Calculated properties

At the GGA-PBE level, WCrCN (P3m1) shows a density of electronic states g(E) within roughly 0.2 eV on either side of the Fermi level of 0.522 states/eV per atom and an average Fermi velocity of 3.493 10⁵ m/s.

At the PET-OMAD-S (machine-learned potential) level, NiPtSi2 (Pmn21) (+1% [100] uniaxial strain) shows an average volume per atom of 13.5 Å³/atom.

According to GGA-PBEsol, AlFe2Mo (Fm-3m) (remark: not the ground state) has a lowest zone-center optical phonon frequency (negative if imaginary) of 203.7 1/cm.

At the GGA-PBEsol level, Sn2GeSi (Pmm2) (+3% biaxial strain parallel to (001)) shows a strain energy per atom of 12.65 meV per atom and a mean in-plane normal stress in the tension-positive convention of 2.434 GPa.

According to GGA-PBE, In2O3 (Fdd2) (remark: doubtful: it includes the strain energy of another functional's geometry) has a formation energy of -1.35 eV/atom. Experimentally, In2O3 (Ia-3) has a formation enthalpy of -221.3 kcal/mol (298 K).

According to r²SCAN, CrMnO4 (Cmmm) (-2.25% uniaxial strain along [100]) has a density of electronic states g(E) within roughly 0.2 eV on either side of the Fermi level of 0.204 states/eV per atom, a near-E_F spin polarization of -96.32 % and a largest atomic spin magnetic moment of 2.618 μ_B.

At the PET-OMAD-S (machine-learned potential) level, Ti2Hf4C3N3 (Pm) (sheared by +2.25% between the [001] and [010] axes) shows a strain energy per atom of 3.351 meV per atom and a shear stress of 4.265 GPa.

According to SevenNet-l3i5 (machine-learned potential), CdZnGa4O8 (F-43m) (at 20 GPa) has an average volume per atom of 10.4 Å³/atom.

At the PBE+D3(BJ) level, Bi6TeSe5 (P3m1) (-1% biaxial strain parallel to (0001)) shows an average volume per atom of 29.6 Å³/atom.

At the GGA-PBEsol level, BiAgO2 (C2/m) (+2.4% uniaxial deformation along [001], cell otherwise fixed) shows a strain energy per atom of 1.884 meV per atom and an applied uniaxial stress (σ > 0 for tension) of 1.614 GPa.

At the EAM (force field) level, Mo2Ag2Cu (I4mm) (remark: doubtful: it relaxed to a cell whose proportions differ from the given one's by over 8%) shows an average volume per atom of 16.4 Å³/atom.

According to GGA-PBE, BiInAg (Imm2) (remark: doubtful: it includes the strain energy of another functional's geometry) has a formation energy of 0.11 eV/atom.

At the optB88-vdW level, WMoSe4 (P-6m2) (-2.25% uniaxial strain along [0001]) shows a strain energy per atom of 1.738 meV per atom and an applied uniaxial stress (σ > 0 for tension) of -1.210 GPa.

According to HSE06@PBE, monoclinic Ag2CO3 (+3% biaxial strain parallel to (100)) has a calculated bandgap energy of 1.74 eV. Experiment gives unstrained Ag2CO3 (monoclinic, P21/m) a band gap of 2.5 eV.

At the GGA-PBEsol level, Co3Fe5 (C2/m) (-2.4% biaxial strain parallel to (001)) shows a density of electronic states g(E) within roughly 0.2 eV on either side of the Fermi level of 0.839 states/eV per atom, a near-E_F spin polarization of -36.35 %, a largest atomic spin magnetic moment of 2.479 μ_B and a mean in-plane normal stress in the tension-positive convention of -10.48 GPa.

According to GGA-PBEsol, CdCu (Pm-3m) (in the CuZn lattice) has a density of electronic states g(E) within roughly 0.2 eV on either side of the Fermi level of 0.216 states/eV per atom and an average Fermi velocity of 14.92 10⁵ m/s.

At the PBE+D3(BJ) level, Ta2SSe3 (R3m) shows a crystal density of 8.486 g/cm³, a mean nearest-neighbour distance of 2.533 Å, a lattice parameter along the a axis of 6.788 Å and a cell length c of 18.56 Å.

According to GGA-PBEsol, SiGe5N8 (Pm) (+1.6% biaxial strain in the (001) plane, other dimensions held) has a strain energy per atom of 8.091 meV per atom and a mean in-plane normal stress in the tension-positive convention of 7.091 GPa.

At the GGA-PBEsol level, AlGaO3 (R-3) (remark: without LO-TO splitting) shows a highest Γ-point phonon frequency of 703 1/cm.

According to PET-OMAD-S (machine-learned potential), MoZrLi2O6 (R3) (external pressure of 2.5 GPa) has an average volume per atom of 10.4 Å³/atom.

According to GLLB-SC, CdZnSSe (P3m1) (+3% biaxial strain in the (11-20) plane) has a hole conductivity effective mass (directional harmonic mean) of 0.392 m_0.

At the PET-OMAD-S (machine-learned potential) level, Al (Fm-3m) shows an average volume per atom of 16.2 Å³/atom. Experimentally, it has a volume of 16.41 Å³/atom (diffraction).

According to GGA-PBE, alpha-GaHO2 (Pnma) has a formation energy of -1.55 eV/atom. Measurements on GaHO2 (Pnma) find a formation enthalpy of -705.1 kJ/mol (powder, from solubility measurements and heat-capacity entropy).

At the GGA-PBEsol level, MoCoSi4 (Cmmm) shows a lowest zone-center optical phonon frequency (negative if imaginary) of -129.8 1/cm.

At the GGA-PBE level, Sn3HfO8 (Immm) (in the HfTi3O8 lattice) shows a hole conductivity effective mass (directional harmonic mean) of 1.468 m_0.

At the LDA level, MoWTa (Fmm2) (+0.8% biaxial strain parallel to (001)) shows a density of electronic states g(E) within roughly 0.2 eV on either side of the Fermi level of 0.471 states/eV per atom, an average Fermi velocity of 7.948 10⁵ m/s, a strain energy per atom of 2.676 meV per atom and a mean in-plane normal stress in the tension-positive convention of 3.354 GPa.

According to GGA-PBEsol, PbSiO4 (Cmmm) has a formation energy of -1.63 eV/atom.

According to PBE0@PBE, β-quartz SiO2 has a calculated bandgap energy of 8.14 eV. Measurements on SiO2 (quartz, P3121) find a band gap of 9.0 eV (approximate).

According to GW (G0W0 from PBE), ZrSrO3 (Amm2) has a calculated lowest direct bandgap of 5.346 eV.

According to PBE0, GeSi2 (C2/m) (+3.6% [100] uniaxial strain) has a calculated bandgap energy of 1.46 eV.

According to HSE, cubic perovskite AlLaO3 has a calculated lowest direct bandgap of 5.082 eV. Measurements on AlLaO3 (perovskite, R-3c) find a band gap of 5.6 eV.

At the PET-OMat-S (machine-learned potential) level, ZnBeSe2 (P3m1) shows a formation energy of -0.71 eV/atom.